Calculated properties

formula, space group, case, functional, remark, result, experiment
M'-LuTaO4, -, Mg dopant on a Lu site (Mg_Lu), "the study of a defect (r²SCAN, against HSE06's band edges)", -, "defect formation energy for a midgap Fermi level, minimized over the allowed atomic chemical potentials 0.28 eV", -
HoGa, Cmcm, -, r²SCAN, -, formation energy from the elements -0.8 eV per atom, -
Pb5Ti5O14 (10-2) surface, P1, -, PBEsol, perhaps lowered by a distortion, specific surface energy 0.8 J m-2, -
SrCa2F6, I4/mmm, -, r²SCAN, -, crystal density 3.63 g cm⁻³; energy above the convex hull of competing phases 14 meV per atom; cohesive energy 5.48 eV per atom, -
Ca2Cu12Zn5, R-3m, -, r²SCAN, -, γ (most stable face and termination) 1.00 J m-2; work function ϕ of the energetically favoured termination of the easiest-to-form crystal face 2.29 eV, -
WIr2 (001) surface, Cmcm, slab: large, RPBE, -, RPBE adsorption energy of CO -1.891 eV, -
Rb2NaCeF6, Fm-3m, -, r²SCAN+U, -, average volume per atom 19 A^3/atom, -
monoclinic SiAs, -, -, optB86b-vdW, -, calculated band gap Eg 0.9 eV, "band gap = 1.45 eV (powder, diffuse reflectance)"
stannite Cu2HgGeTe4, I-42m, compare: mixture, LDA, -, DFT-LDA bandgap Eg 0.00 eV, -
In2TeSe2, I41md, -, a fit to the RPA's screening (on r²SCAN's bands), -, range-separation parameter of the model dielectric function 1.13 Å⁻¹, -
B2 CaCd (210) surface, Pm-3m, -, r²SCAN, -, WF 3.1 eV, -
Ti2WGa, P4/mmm, (103) surface, r²SCAN, -, specific surface energy 2.4 J m-2, -
Nb2AuAl3, P63/mmc, -, RPBE, −2.78 eV on another face, sulfur adsorption energy calculated with the RPBE functional -2.27 eV, -
Cs2RbAs2Cl9, P-3m1, -, r²SCAN+rVV10, -, formation energy from the elements -1.6 eV per atom, -
Sr4HfO6, R-3c, -, r²SCAN0, -, average volume per atom 15 A^3/atom, -
Ba5Ta4O15 (0001) surface, P-3m1, -, the study of adsorption in HSE06+D4 (starting from r²SCAN's structures), -, E_ads of CO (HSE06+D4) -0.35 eV, -